Computed values

Within BEEF-vdW, ferroelectric sodium nitrite is found to have a bulk modulus B_0 of 27 GPa. Measurements on it find a bulk modulus of 21.9 GPa (single crystal, X-ray diffraction in a diamond anvil cell). Within rev-vdW-DF2, cubanite (CuFe₂S₃) is found to have a bulk modulus B_0 of 67 GPa. Measurements on it find a bulk modulus of 55 GPa (orthorhombic cubanite, single crystal, 300 K, single-crystal XRD compression).